Computed values

ordered Ta₀.₅Nb₀.₅Pd₂ (Pmmm) | PET-OMAD-S (machine-learned potential) (remark: without LO-TO splitting) | maximum zone-center phonon frequency (no LO-TO splitting): 210 cm^-1
ZrAuAl (F4̄3m), ε_biax = +1% in the (001) plane | DFT-PBEsol | volume per atom: 21 A^3/atom
Ca4PCl5 (C2/m) | DFT (r2SCAN) (remark: doubtful) | harmonic average of the effective mass of holes over crystal directions: 0.875 mₑ
Ba₂Cu (P3̄m1) | DFT (LDA) | volume per atom: 42 A^3/atom
Ta₂Ti₃C₂N₃ (P6̄m2) | hybrid DFT (HSE06) | volume per atom: 10 A^3/atom
ordered Ba₀.₅Ca₀.₅F₂ (Cmc2₁) | vdW-DF-C09 (remark: doubtful: it includes the strain energy of another functional's geometry) | formation energy per atom: -4.1 eV/atom
Sr2SiN2F2 (P-3m1) | PET-MAD-S 1.6 (machine-learned potential) | C11: 82.38 GPa | C12: 40.11 GPa | C13: 47.99 GPa | C33: 143.6 GPa | C44: -1.11 GPa
Zr₆PtBi₂ (P6̄2m) | DFT-PBEsol | mean density of states in a window of roughly ±0.4 eV centred on EF: 0.746 states/eV per atom | G_Hill: 59.63 GPa | E_VRH: 153.4 GPa | C11: 198.0 GPa | C12: 90.90 GPa | C13: 83.11 GPa
CuPN2 (I-42d), +1.5% uniaxial strain along [110] | DFT (r2SCAN) | volume per atom: 10 A^3/atom
Ta₂NiAl₃ (P6₃/mmc) | DFT-PBEsol | bulk resistivity at room temperature: 17 μΩ-cm
wolframite indium tantalate | DFT (LDA) | volume per atom: 12 A^3/atom [experiment: volume 11.98 Å³/atom (diffraction)]
YCrF6 (R-3), -1.5% biaxial strain in the (0001) plane | DFT-PBEsol (remark: without LO-TO splitting) | maximum zone-center phonon frequency (no LO-TO splitting): 635 cm^-1
Nb₃C₂ (P4/mbm) | DFT-PBEsol | density ρ: 8.494 g/cm3 | mean nearest-neighbour distance: 2.309 angstrom | cell length a: 6.133 angstrom | cell parameter along the c axis: 3.147 angstrom | average C-site bond length (first coordination sphere): 2.302 angstrom
SrRhGe₃ (I4mm), at 2.5 GPa | vdW-DF2 | volume per atom: 22 A^3/atom
GaIn4N5 (I4/m) | DFT-PBEsol | volume per atom: 12 A^3/atom
ordered Sn₀.₂₅Ge₀.₇₅Se₀.₂₅Te₀.₇₅ (Pm), ε_biax = -0.5% in the (001) plane | DFT (LDA) | strain energy: 0.272 meV per atom | average of the two in-plane principal stresses (tension taken as positive): -0.334 GPa